Calculated properties

When Pt4Cu3Al [Im-3m] is calculated with r2SCAN, the net magnetic moment μ is 0.0 μB per atom. We ran r2SCAN on orthorhombic K₂AgAuO₄ [Amm2] and found that its formation energy from the elements is -0.8 eV atom⁻¹. We ran r2SCAN on cubic CaLaAl₄ [F-43m] and found that its theoretical E_gap is 0.0 eV. We ran r2SCAN+rVV10 on tetragonal Hg₂GeSe₄ [I-4] and found that its bulk modulus K is 39 GPa. We ran r2SCAN on monoclinic AgVP₂S₆ [P2/c] and found that its mass per unit volume is 3.17 g/cm^3, its formation energy ΔE_cp relative to the most competing phases is -16 meV per atom and its atomization energy per atom is 3.74 eV atom⁻¹. We ran r2SCAN on cubic Ca₃Pt₄Al₄ [I-43m] and found that its average volume per atom is 21 Å^3/atom. We ran PBE on tetragonal Sc₆NiSi₂ [I4/mcm] and found that its net magnetic moment μ is 0.0 μB per atom. We ran r2SCAN on Rb2Co3Pd14 [R-3m] and found that its maximum local moment m_max is 2.38 μ_B, its magnetisation μ_0M is 0.36 T, its absolute DOS spin polarization at E_F is 55 % and its energy of the lowest non-ferromagnetic order relative to the ferromagnetic state is 57 meV per magnetic atom. We ran r2SCAN on orthorhombic ReMnRu [Amm2] and found that its mass per unit volume is 13.73 g/cm^3, its atomization energy per atom is 5.68 eV atom⁻¹ and its total density of states (TDOS) at E_F is 0.711 per eV per atom. When rock-salt BaSe is calculated with r2SCAN, the average volume per atom is 37 Å^3/atom. Measurements on BaSe (Fm-3m) find a volume of 35.94 Å³/atom (diffraction). We ran r2SCAN on hexagonal Li₃Hg [P6/mmm] and found that its net magnetic moment μ is 0.0 μB per atom. When tetragonal Mg₂Co₄GeO₈ [I4/mmm] is calculated with r2SCAN+U, the largest altermagnetic band splitting is 0.31 eV, the mean altermagnetic spin-splitting energy ⟨ΔE⟩ is 0.061 eV and the energy of the lowest non-altermagnetic order relative to the lowest altermagnetic order is 22.0 meV per magnetic atom. We ran r2SCAN+rVV10 on tetragonal Cs₂KAgF₆ [I4/mmm] and found that its formation energy from the elements is -2.4 eV atom⁻¹. When trigonal Cu₂HfS₃ [P31m] is calculated with PBE, the mass per unit volume is 6.11 g/cm^3, the formation energy ΔE_cp relative to the most competing phases is -7 meV per atom and the atomization energy per atom is 4.64 eV atom⁻¹. We ran r2SCANh on orthorhombic Pb₂LaCl₂F₅ [Imm2] and found that its average volume per atom is 17 Å^3/atom. When half-Heusler YPtBi is calculated with PBE, the net magnetic moment μ is 0.0 μB per atom. When Eu3BiN [Pm-3m] is calculated with r2SCAN+rVV10, the mass per unit volume is 8.90 g/cm^3, the formation energy ΔE_cp relative to the most competing phases is 17 meV per atom, the atomization energy per atom is 4.12 eV atom⁻¹ and the total density of states (TDOS) at E_F is 0.60 per eV per atom. When orthorhombic Ba₃GeTeS₄ [Pnma] is calculated with HSEsol, the theoretical E_gap is 2.8 eV. In the lab, it shows a band gap of 2.5 eV (orthorhombic). When monoclinic SrCu₂ZnOSe₂ [C2] (NSP calculation) is calculated with r2SCAN, the average volume per atom is 18 Å^3/atom. We ran r2SCAN on Cs3NiO2(TeO3) [P-1] and found that its maximum local moment m_max is 0.64 μ_B, its magnetisation μ_0M is 0.05 T and its energy of the lowest non-ferromagnetic order relative to the ferromagnetic state is 0.0 meV per magnetic atom. We ran r2SCAN on Rb2Ni(PO4)(OH) [Cc] (remark: the magnetic order is undecided) and found that its net magnetic moment μ is 0.2 μB per atom. We ran r2SCAN on orthorhombic LaY₂C₄S [Immm] and found that its formation energy from the elements is -0.9 eV atom⁻¹. We ran r2SCAN on TiNb2Bi [Ama2] and found that its net magnetic moment μ is 0.0 μB per atom. When tetragonal MgC₂ [P4₂/mnm] is calculated with HSE06, the net magnetic moment μ is 0.0 μB per atom.